Within HSE, ThSeF2 [Pmmn, orthorhombic] is found to have a computed band gap of 3.34 eV.
Within SevenNet-0 (machine-learned potential), the Ni-Ag-Au compound Ni8AgAu [P2/m, monoclinic] is found to have a bulk modulus of 150 GPa.
cubic indium(III) nitride (-4.5% biaxial strain in the (110) plane, other dimensions held) was studied in r²SCAN, where its average nearest-neighbor distance ⟨dNN⟩ equals 2.100 Å, its shortest In–neighbor distance in the first coordination shell equals 2.100 Å and its d_max from In to its first coordination shell equals 2.102 Å.
Within SG4, the Ni-Cu-Zn compound Ni2CuZn5 [I4/mmm, tetragonal] is found to have an average volume per atom of 12.2 Å³/atom.
As measured, unstrained WSe2 (P63/mmc) has a highest zone-centre phonon of 310 cm⁻¹ (resonant Raman scattering). Within r²SCAN+D3(BJ), 2H-tungsten diselenide [P6_3/mmc, hexagonal] (-2% uniaxial strain along [0001]) (remark: without LO-TO splitting) is found to have a highest-frequency Γ mode without LO–TO splitting of 312 1/cm.
Within PET-OMat-S (machine-learned potential), ordered Sn0.5Ge0.25Si0.25 [Pmm2, orthorhombic] is found to have a Debye temperature from elastic constants of 260.5 K.
strontium scandium gold oxide (Sr2ScAuO6) [Fm-3m, cubic] was studied in GGA-PBEsol (remark: doubtful), where its electron band mass equals 0.52 mₑ.
strontium nitride [C2/m, monoclinic] was studied in r²SCAN+D4, where its average volume per atom equals 21.1 Å³/atom.